First-principles data

We ran HSE06 on a complex of an interstitial H atom and a vacant Si site (H_i–Va_Si) in sinoite (disilicon dinitride oxide) (remark: the host may rearrange around v_Si–H_i(-1); the host may rearrange around v_Si(-2); v_Si can rearrange into a lower defect) and found that its association energy for (Va_Si-H_i)¹⁻ from Va_Si²⁻ + H_i¹⁺ (positive means attraction) is 3.52 eV.
When the (001) surface of Y3MnB7 (space group Cmcm) (ending in B over B and YMnB) is calculated with r2SCAN, the E_vac − EF is 4.14 eV.
We ran HSE06 on a (001)-oriented surface of InAl7N8 (space group Cm) (InAlN2 termination above Al2N2, from the bulk band edges) and found that its CBM depth below vacuum is 1.39 eV.
We ran HSE06 on the (110) surface of Ag2Ga2Se3S (space group C2) (ending in Se over Ga and Se, from the bulk band edges) and found that its CBM depth below vacuum is 4.53 eV.
We ran r2SCAN+rVV10 on a neutral vacant Sn site (Va_Sn) in alpha-tin monoxide (space group P4/nmm) (Sn-rich limit) and found that its formation energy before relaxation is 3.20 eV and its total moment difference (final − initial) is 0.0 Bohr magnetons.
We ran r2SCAN+rVV10 with HSE06 band edges on antisite Ga on the Cu sublattice (Ga_Cu) in Cu2Ga2Te3S (space group C2) (growth conditions giving the lowest defect formation energy) (remark: further charges may be stable) and found that its ΔHf (EF = E_VBM + Eg/2) is 1.52 eV.
We ran r2SCAN on a dilute Ag solute in Hf3Ge2 (space group P4/mbm) (remark: it replaces Hf; with a chemical potential of -0.72 eV for the replaced atom) and found that its enthalpy of solution from the pure element is 0.97 eV.
We ran r2SCAN with HSE06 band edges on Ca on Na's site in NaBH4 (space group P42/nmc) (in equilibrium with the phases into which the crystal would decompose) and found that its formation energy (charge +1, Fermi level at VBM) is -3.70 eV, its formation energy (charge 0, Fermi level at VBM) is 2.74 eV and its formation energy (charge -1, Fermi level at VBM) is 9.91 eV.
When a pair of In_Mn and Mn_In antisite defects in indium manganite (space group P63cm) (charge: 0) is calculated with r2SCAN+U, the energy required to interchange two atoms on nearby lattice sites is 1.06 eV.
We ran r2SCAN on Ge and Si on each other's sites in Ti2GeSi3 (space group Pmmn) (charge: 0) and found that its energy required to interchange two atoms on nearby lattice sites is -0.02 eV.
When a (102)-oriented surface of TmBi2O4Cl (space group P4/mmm) (O termination above O and Bi, from the bulk band edges) is calculated with HSE06 (remark: 4f levels left out), the CBM depth below vacuum is 3.95 eV.
We ran HSE06 on a (110)-oriented surface of melilite-type Na2LiBe2F7 (a half-occupied layer of Li termination above 2 F, from the bulk band edges) and found that its E_vac − E_VBM is 9.93 eV.
When a vacant Ca site (Va_Ca) in Sr4CaO5 (space group I4/m) (growth conditions giving the lowest defect formation energy) is calculated with r2SCAN with HSE06 band edges, the ΔHf (EF = E_VBM + Eg/2) is 0.05 eV.
We ran r2SCAN on a (102)-oriented surface of Ba2LaCu2TaO8 (space group P4/mmm) (a half-occupied layer of LaO termination above O) and found that its sphere-integrated magnetisation of the outermost copper atoms is 0.20 Bohr magnetons.
We ran r2SCAN+rVV10 with HSE06 band edges on a N dopant on a S site (N_S) in potassium lanthanum sulfide (space group R-3m) and found that its luminescence band width at room temperature for capture of an electron by the defect with charge 0 is 0.44 eV.
We ran HSE06 on the (110) surface of Cu2Al2Te3Se (space group C2) (ending in Cu over Te, from the bulk band edges) and found that its E_vac − E_VBM is 5.43 eV.
We ran r2SCAN on a (101)-oriented surface of Al4CON2 (space group I-42m) (a half-occupied layer of O termination above Al) and found that its surface energy is 2.79 J/m2.
We ran r2SCAN+rVV10 on a (11-1)-oriented surface of Ba2GeAs2 (space group P21/c) (As termination above Ba) and found that its outward shift δz of outer As atoms with respect to mid-slab is -0.08 Å.
When a (100)-oriented surface of SrZnAsF (space group P4/nmm) (SrZnAsF termination above SrZnAsF, from the bulk band edges) is calculated with r2SCAN, the CBM depth below vacuum is 2.64 eV.
When a (110)-oriented surface of Pd3Bi2S2 (space group I213) (a half-occupied layer of Pd termination above S) is calculated with r2SCAN, the γ_avg is 0.59 J/m2 and the mean direction-averaged surface stress (tensile positive) is 0.5 N/m.
When a native Bi interstitial (Bi_i) in SrBi2O6 (space group P-31m) is calculated with DD-RSH-CAM, the (3+/2+) triple donor level above the valence band is 3.02 eV, the (3+/2+) triple donor level below the conduction band is 1.05 eV, the (2+/1+) double donor level above the valence band is 3.08 eV, the (2+/1+) double donor level below the conduction band is 0.99 eV, the (1+/0) donor level above the valence band is 4.02 eV and the (1+/0) donor level below the conduction band is 0.05 eV.
When the (31-1) surface of MgGa2F6 (space group C2/c) (ending in F over 2 F) is calculated with r2SCAN, the outward shift δz of outer F atoms with respect to mid-slab is 0.73 Å.
We ran r2SCAN on a (100)-oriented surface of Hf3SiN (space group Cmcm) (Hf3SiN termination above Hf3SiN) and found that its E_vac − EF is 3.45 eV.
We ran DD-RSH-CAM on a vacant O site (Va_O) in BaSn2O2(OH)2 (space group P21/m) (Wyckoff position 4f (0.15, 0.5, 0.72)) (remark: further charges may be stable) and found that its (2+/1+) double donor level above the valence band is 1.07 eV, its (2+/1+) double donor level below the conduction band is 2.26 eV, its (1+/0) donor level above the valence band is 1.67 eV and its (1+/0) donor level below the conduction band is 1.66 eV.
When a Fe dopant on a Mg site (Fe_Mg) in Sr3Mg2Cu2As4 (space group P-3m1) is calculated with r2SCAN with HSE06 band edges, the (0/1−) acceptor level above the valence band is 0.55 eV and the (0/1−) acceptor level below the conduction band is 0.44 eV.
When the (100) surface of BaCuS3 (space group P21) (ending in Cu over 2 S) is calculated with r2SCAN+rVV10, the outward shift δz of outer Cu atoms with respect to mid-slab is -0.93 Å.
We ran r2SCAN with HSE06 band edges on FePS (space group P21/c) and found that its p-type Fermi-level pinning energy relative to the valence band maximum is 0.69 eV and its n-type Fermi-level limit below the conduction band edge is 0.01 eV.
We ran r2SCAN on a (110)-oriented surface of KSmP4O12 (space group C2/c) (O termination above Sm) and found that its outward shift δz of outer O atoms with respect to mid-slab is -0.27 Å.
When a F dopant on a Te site (F_Te) in zincblende magnesium telluride is calculated with HSE06 (remark: further charges may be stable), the (1+/1−) transition level above the valence band is 2.45 eV and the (1+/1−) transition level below the conduction band is 0.88 eV.
We ran r2SCAN on BaLa2ZnS5 (space group I4/mcm) and found that its V/N is 24.4 Å3/atom. As measured, BaLa2ZnS5 (I4/mcm) has a volume of 24.20 Å³/atom (diffraction).
When a (101)-oriented surface of La2MgO4 (space group I4/mmm) (a half-occupied layer of MgO termination above O, from the bulk band edges) is calculated with r2SCAN, the CBM depth below vacuum is 2.19 eV.
We ran r2SCAN with HSE06 band edges on a Sr dopant on an Ag site (Sr_Ag) in CaAgScS3 (space group P21/m) (growth conditions giving the lowest defect formation energy) and found that its ΔHf (EF = E_VBM + Eg/2) is 2.96 eV.